First-principles data

| Formula | Symmetry | Case | Theory | Result | experiment |
|---|---|---|---|---|---|
| hexagonal SrI2 | #194 | - | vdW-DF3-opt2 | formation energy -1.89 eV atom⁻¹ | SrI2 (Pbca): formation enthalpy -562 kJ/mol (quoted from a thermochemical compilation) |
| rhombohedral CsReCl6 | #166 | at 3 GPa | DFT-r2SCAN | net spin moment 0.25 μB/atom | - |
| Ba2InGaO5 | Cm | -0.5% biaxial strain in the (001) plane | SG4 | electron effective mass 0.32 mₑ | - |
| Cd7Al | Fm-3m | - | PET-OMat-S (machine-learned potential) | C11 59.74 GPa; C12 36.11 GPa; C44 -6.06 GPa | - |